Simulation summary

With hybrid DFT (HSE06), we obtain for monoclinic Ag$_{2}$VO$_{2}$(PO$_{4}$) [No. 12] a volume of 13 Å^3/atom. Measurements on Ag2VO2(PO4) (C2/m) find a volume of 12.33 Å³/atom (diffraction).

With r²SCAN0, we obtain for monoclinic Cs$_{24}$SrPr$_{7}$O$_{24}$ [No. 8] a volume of 28 Å^3/atom.